DFT results

[PET-OMAD-S (machine-learned potential)] YScAlN₃ [P3m1], under uniaxial strain of +2.4% in the [11̄00] direction: energy relative to the unstrained structure = 5.170 meV atom⁻¹, applied uniaxial stress (σ > 0 for tension) = 5.948 GPa
[PET-MAD-S 1.6 (machine-learned potential)] Ga₃Te₂S [P3̄m1], P3m1 site ordering, fraction of unlike pairs = 17% (remark: doubtful: a label or description may not fit the structure that was computed): energy difference ΔE with respect to the P3̄m1 arrangement having 33% dissimilar-atom pairs = -5.058 meV atom⁻¹
[optB88-vdW] ordered TlBr₀.₅Cl₀.₅ [P4/mmm] (remark: doubtful): directionally averaged hole effective mass (harmonic mean) = 0.390 m_0
[PBEsol] Mg₆LuSc [P6̄m2], strained +3.6% in shear between [112̄0] and [0001]: nearest-neighbor distance averaged over all atoms = 3.099 Å, shortest Mg nearest-neighbour distance = 3.087 Å, d_max from Mg to its first coordination shell = 3.261 Å
[RPBE] ZnS [P6₃mc], pressure: 12 GPa: volume = 18.2 Å^3/atom [observed: ZnS (4-layer polytype, P63mc) at ambient pressure: volume 19.81 Å³/atom (diffraction)]
[PBEsol] Ga2AlNAs2 [P3m1]: near-Fermi-level density of states (DOS, window half-width ≈ 0.2 eV) = 0.073 states/eV per atom, shear modulus (VRH average) = 38.68 GPa, Young's modulus (Voigt–Reuss–Hill average) = 101.3 GPa, elastic modulus C11 = 134.1 GPa, elastic modulus C12 = 70.56 GPa, elastic modulus C13 = 50.04 GPa
[HSE06] MnGaTe₂I [P2/m]: calculated bandgap = 0.41 eV
[PBEsol] delafossite AgScO₂ [R3̄m]: ρ = 5.652 g/cm3, nearest-neighbor distance averaged over all atoms = 2.064 Å, a-axis lattice constant = 3.196 Å, c = 18.42 Å, average nearest-neighbor distance at the 6-coordinate Sc site = 2.108 Å [observed: a = 3.211, c = 18.538 Å (3-layer polytype, powder)]
[MACE-MPA-0 (machine-learned potential)] MgTiS₃ [P1], strained +1.5% in shear between [100] and [010]: energy relative to the unstrained structure = 0.448 meV atom⁻¹, stress in shear = 0.472 GPa
[r2SCAN] Cd₆TeS₃Se₂ [Cm], under biaxial strain of +0.5% in the (001) plane: d_max from S to its first coordination shell = 2.592 Å, lattice strain Δd/d0 of the (001) planes = -0.608 %
[PBEsol] ordered Hf₀.₅Zr₀.₅Mo₂N₃ [P312], under biaxial strain of -1% in the (0001) plane: near-Fermi-level density of states (DOS, window half-width ≈ 0.4 eV) = 0.309 states/eV per atom, energy relative to the unstrained structure = 4.336 meV atom⁻¹, half-trace of the in-plane stress tensor (compression negative) = -6.750 GPa
[PET-MAD-S 1.6+D3(BJ) (machine-learned potential)] YSc2Ga2N5 [Imm2] (remark: without LO-TO splitting): highest-frequency Γ mode without LO–TO splitting = 698 1/cm